Q: What does GGA-PBEsol give for LaIrInGa4 (space group P4/mmm)?
A: The density is 8.671 g/cm3, the average distance from each atom to its closest neighbor is 2.738 angstrom, the unit-cell edge length a is 4.467 angstrom, the c is 6.957 angstrom and the mean distance d_avg of the 14 nearest atoms from the La site is 3.181 angstrom.

Q: What does optB88-vdW give for Mn5Fe2Pt3 (space group P4/mmm) (remark: doubtful: it includes the strain energy of another functional's geometry)?
A: The ΔHf is -0.08 eV/atom.

Task: estimate the SevenNet-l3i5+D3(BJ) (machine-learned potential) result for Cd3SSe2 (space group P3m1) (+3.6% uniaxial strain parallel to [0001]).
Answer: average volume per atom 27.9 A^3/atom

Q: What does r²SCAN+rVV10 give for MnNiCl6 (space group P-31m)?
A: The average electron effective mass is 1.64 mₑ.

Task: estimate the r²SCAN result for CoPdNi4 (space group C2/m) (-3% uniaxial strain parallel to [100]).
Answer: density of electronic states g(E) within roughly 0.2 eV on either side of the Fermi level 0.969 states/eV per atom, spin polarization ratio near the Fermi energy -71.27 %, maximum site-projected spin moment 2.015 μB, ΔE vs. the undeformed cell 4.350 meV per atom and longitudinal stress in uniaxial tension (+) or compression (−) -3.963 GPa

Task: estimate the BEEF-vdW result for BaPtN (space group P42/mmc) (+6.75% shear strain between [100] and [001]).
Answer: calculated energy gap 0.00 eV

Task: estimate the HSE result for BaSnBi2 (space group Cmcm).
Answer: density of electronic states g(E) within roughly 0.2 eV on either side of the Fermi level 0.343 states/eV per atom

Task: estimate the PET-OMat-S (machine-learned potential) result for MgGaSbS (space group R3m) (remark: without LO-TO splitting).
Answer: maximum zone-center phonon frequency (no LO-TO splitting) 282 cm-1

Task: estimate the PBEsol0 result for InGa4P3Sb2 (space group Imm2) (+0.8% uniaxial strain parallel to [001]).
Answer: calculated minimum direct energy gap 1.300 eV

Task: estimate the r²SCAN+D3(BJ) result for C4H6I2N2Zn (space group Cmcm) (at 2 gigapascals) (remark: without LO-TO splitting).
Answer: maximum zone-center phonon frequency (no LO-TO splitting) 3182 cm-1

Task: estimate the Stillinger-Weber (force field) result for Cd6S5Te (space group R3) (at 3 GPa).
Answer: average volume per atom 25.0 A^3/atom

Task: estimate the rev-vdW-DF2 result for HfPtSnS6 (space group Cm).
Answer: average volume per atom 21.2 A^3/atom

Q: What does GW (G0W0@HSE06) give for PZT 50/50 (space group P4/mmm)?
A: The calculated energy gap is 3.33 eV.

Q: What does PET-OMat-S (machine-learned potential) give for Rh2ZnPtBi8 (space group I4/mmm)?
A: The softest optical mode frequency at q = 0 (negative if unstable) is 36.67 cm-1.

Task: estimate the r²SCAN result for Mg2Au5P2 (space group P4/mmm) (remark: doubtful).
Answer: average distance from each atom to its closest neighbor 2.583 angstrom, unit-cell edge length a 4.313 angstrom, c 8.601 angstrom and mean distance between the Au site and its first-shell neighbors 2.816 angstrom

Task: estimate the mBEEF result for NaLi2AcP2 (space group P-3m1).
Answer: hole effective mass mh* harmonically averaged over directions 0.499 mₑ

Q: What does LDA give for Nb2AuAl (space group I4/mmm)?
A: The density of electronic states g(E) within roughly 0.2 eV on either side of the Fermi level is 0.730 states/eV per atom and the mean magnitude of the group velocity on the Fermi surface is 4.075 10⁵ m/s.

Q: What does HSE give for Pb8S5SeTe2 (space group P2/m) (+4.5% uniaxial deformation along [001], cell otherwise fixed)?
A: The calculated minimum direct energy gap is 0.754 eV, the ΔE vs. the undeformed cell is 13.61 meV per atom and the longitudinal stress in uniaxial tension (+) or compression (−) is 3.326 GPa.

Task: estimate the OFR2 result for ZrPd2RuSi4 (space group Pm) (remark: doubtful: it includes the strain energy of another functional's geometry).
Answer: ΔHf -0.49 eV/atom

Q: What does GGA-PBEsol give for AuRhO2 (space group R-3m) ([1-100]–[0001] shear strain: +5.4%) (remark: doubtful: two programs disagree under PBEsol)?
A: The calculated minimum direct energy gap is 0.957 eV.

Task: estimate the r²SCAN result for Pb7Bi2 (space group P-31m).
Answer: average volume per atom 31.4 A^3/atom

Q: What does r²SCAN give for In4BAs4Sb (space group R3m)?
A: The ΔHf is -0.03 eV/atom.

Q: What does MVS give for carbon ditelluride (space group Pnma)?
A: The hole effective mass mh* harmonically averaged over directions is 0.644 mₑ.

Experiment gives C3S8 (P-1) a volume of 20.98 Å³/atom (diffraction).
Task: estimate the rVV10 result for C3S8 (space group P-1).
Answer: average volume per atom 20.4 A^3/atom

Q: What does HLE17 give for RhAl3 (space group P63/mmc)?
A: The density of electronic states g(E) within roughly 0.2 eV on either side of the Fermi level is 0.197 states/eV per atom.

Q: What does HSE give for MnTi3O8 (space group R-3m)?
A: The energy at which optical absorption first reaches 10 per micrometre is 4.065 eV, the reflectance R at λ = 589 nm is 17.93 %, the n at 589 nm is 2.469, the imaginary part of the refractive index at 589 nm is 0.000, the n at 193 nm is 2.307 and the imaginary part of the refractive index at 193 nm is 1.812.

Q: What does HISS give for Ir2NiSn (space group P4/mmm) (remark: without LO-TO splitting)?
A: The maximum zone-center phonon frequency (no LO-TO splitting) is 244 cm-1.

As measured, unstrained Mo3Al2C (β-Mn type, cubic, P4332) has a = 6.865 Å (nominal composition).
Q: What does r²SCAN give for Mo3Al2C (space group P4132) (+0.8% uniaxial strain along [111])?
A: The unit-cell edge length a is 6.865 angstrom, the density is 7.263 g/cm3, the average distance from each atom to its closest neighbor is 2.285 angstrom, the d_min(Al–first shell) is 2.551 angstrom and the mean transverse strain ε_trans is -0.216 %.

Task: estimate the GGA-PBEsol result for Sc3Hf2TaRu6 (space group Cmmm).
Answer: average volume per atom 16.0 A^3/atom

Experimentally, Zr2Si (I4/mcm) has a volume of 19.29 Å³/atom (diffraction).
Task: estimate the r²SCAN result for dizirconium silicide (space group Pnma).
Answer: average volume per atom 19.8 A^3/atom

As measured, C12H12O4 (C2/m) has a volume of 9.20 Å³/atom (293 K, diffraction).
Q: What does r²SCAN+D3(BJ) give for C12H12O4 (space group C2/m)?
A: The average volume per atom is 8.5 A^3/atom.

Q: What does GGA-PBEsol give for Ir2CoCuAl2 (space group P4mm)?
A: The density is 12.40 g/cm3, the average distance from each atom to its closest neighbor is 2.511 angstrom, the unit-cell edge length a is 2.937 angstrom, the c is 17.42 angstrom and the mean distance d_avg of the 14 nearest atoms from the Co site is 2.655 angstrom.